formula & symmetry & theory & calculated least direct gap [eV] & calculated band gap with spin-orbit coupling [eV] & lab value \\
\hline
indium selenide (In₆Se₇) & #11 & HSE06 & 0.42 & 0.42 & smallest direct gap = 0.81 eV (20 K, microthermoreflectance), band gap = 0.34 eV (monoclinic, In6Te7 type, indirect) \\